Calculated properties

With r²SCAN, we obtain for Ca3Si4 in C2/c a volume of 22 Å³/atom. With PBE, we obtain for Ru3LaSi2 in P6/mmm a volume of 17 Å³/atom. As measured, Ru3LaSi2 (P63/m) has a volume of 16.55 Å³/atom (diffraction).